Calculated properties

When TiZrSnS₆ [Cm, #8] is calculated with rVV10, the computed Eg is 0.42 eV.
When TiSi₂C₃ [P3m1, #156] (under an applied pressure of 5 GPa) is calculated with WC, the computed Eg is 1.20 eV.
When AlBiO₃ [C2/m, #12] (+2% equibiaxial strain in (001), other strain components zero) is calculated with DD-r²SCANH, the computed Eg is 4.66 eV.
We ran SCAN on CoSi [Pnma] (+2.4% biaxial strain in the (001) plane) and found that its computed Eg is 0.00 eV.
We ran r²SCAN0 on SrHe₂TiF₆ [Fm3̄m, #225] and found that its computed Eg is 8.34 eV.
When HfSc3Ta4Ga4 [I4mm] (-1.5% uniaxial strain along [100]) is calculated with r²SCAN+D3(BJ)-ATM, the computed Eg is 0.00 eV.
When GeSSe [Pmn2₁, #31] is calculated with r²SCAN+rVV10 (remark: doubtful: the gap is so narrow that the bands may be crossed or inverted), the computed Eg is 0.06 eV.
We ran GGA-PBEsol on GaAl₂P₂Sb [P3m1, #156] (remark: doubtful: the gap is so narrow that the bands may be crossed or inverted) and found that its computed Eg is 0.13 eV.
When unstrained MgO (rock salt, Fm-3m) is measured, the band gap is 7.83 eV. When MgO (+2.25% [111] uniaxial strain) is calculated with rSCAN, the computed Eg is 5.45 eV.
We ran HSE on MoCr7 [I4/mmm] and found that its computed Eg is 0.00 eV.
We ran HSE on Cu₃C [R3̄c, #167] (lattice fixed to that of Ni₃C) and found that its computed Eg is 0.00 eV.
We ran rSCAN on NbS [P6̄m2, #187] and found that its computed Eg is 0.00 eV.
We ran HSE on Ti₆TaAlC₄ [P6̄m2, #187] and found that its computed Eg is 0.00 eV.
When ZnInGaSeS₂Te [P1, #1] is calculated with GGA-PBEsol, the computed Eg is 1.18 eV.
When AlAsTe2 [R3m] is calculated with GGA-PBEsol, the computed Eg is 0.00 eV.
We ran HSE on ordered Mg₀.₇₅Cd₀.₂₅S [P4̄3m, #215] ([001] axis strained by -2.25%, remaining dimensions unchanged) and found that its computed Eg is 3.81 eV.
When ZrFeCo₄ [F4̄3m, #216] is calculated with GGA-PBEsol, the computed Eg is 0.00 eV.
We ran HSE on In₃NPAs [P3m1, #156] (under an applied pressure of 4 GPa) and found that its computed Eg is 0.00 eV.
We ran HSE on InAl3P2Sb2 [P3m1] and found that its computed Eg is 0.97 eV.
We ran LDA on Mg2LaZn2 [I4/mmm] (-3% biaxial strain in the (110) plane) and found that its computed Eg is 0.00 eV.
When B₃PN₂ [Cmcm, #63] is calculated with r²SCAN (remark: doubtful: the cells may differ in a second way, such as a distortion that only some of them made, so their differences needn't come from the stated change), the computed Eg is 1.10 eV.
We ran HSE03+SOC on MoW₂N₆ [C222, #21] (under an applied pressure of 0.5 GPa) and found that its computed Eg is 1.20 eV.
When BeHgZn₃S₃Te₂ [Cm, #8] is calculated with r²SCANh, the computed Eg is 1.41 eV.
We ran HSE on Li₂AuAs [Cmcm, #63] and found that its computed Eg is 0.00 eV.